Calculated properties

DFT (r2SCAN) run on KB2BiO6 in R-3 finished: computed smallest valence-to-conduction band gap at the same k-point = 2.746 eV
rev-vdW-DF2 run on PtS in P42/m, -1.5% biaxial strain in the (001) plane finished: computed smallest valence-to-conduction band gap at the same k-point = 0.250 eV [lab value: unstrained PtS (P42/mmc): band gap 1.4 eV (powder, diffuse reflectance)]
hybrid DFT (HSE06) run on Be4CdS2Se3 in Imm2 finished: computed smallest valence-to-conduction band gap at the same k-point = 3.129 eV
rev-vdW-DF2 run on InCl in Cmcm finished: computed smallest valence-to-conduction band gap at the same k-point = 1.391 eV